Experiment gives unstrained C34H16 (P21/c) a volume of 9.23 Å³/atom (100 K, diffraction). According to r²SCAN+D3(BJ), C₃₄H₁₆ (P2₁/c) (-2.25% biaxial strain in the (001) plane) has a cell volume per atom of 8.9 Å³ per atom.